Calculated properties

Crystal; Symmetry; Case; experiment; Theory; Remark; Calculated energy gap [eV]
monoclinic Bi2OS2; P21/c; -; Bi2OS2 (P4/nmm): optical gap = 0.99 eV (from a Tauc plot that assumes a direct transition, at an unstated temperature, by diffuse reflectance, on a powder); HSE06 hybrid DFT; -; 2.3
RhBiSe; P213; at 3 GPa; -; HSE06 hybrid DFT; -; 0.7
orthorhombic Ta3VCo2; Fmm2; uniaxial strain ∥ [001]: +1.5%; -; optB88-vdW; -; 0.0
monoclinic C31H19N3; Cc; -0.5% isotropic strain within the (001) plane; -; rVV10; -; 2.2
tetragonal Sr3In2O6; I4/mmm; +1.5% isotropic strain within the (001) plane; -; r2SCAN meta-GGA; -; 1.3
orthorhombic SnCd3SeTe3; Amm2; -; -; HSE06 hybrid DFT; -; 0.5
monoclinic Na2Li2MoO4; C2/m; -; -; HSE06 hybrid DFT; doubtful; 1.4
tetragonal ordered Mg0.2Cd0.4Hg0.4Se; I-4m2; -; -; HSE06 hybrid DFT; -; 1.0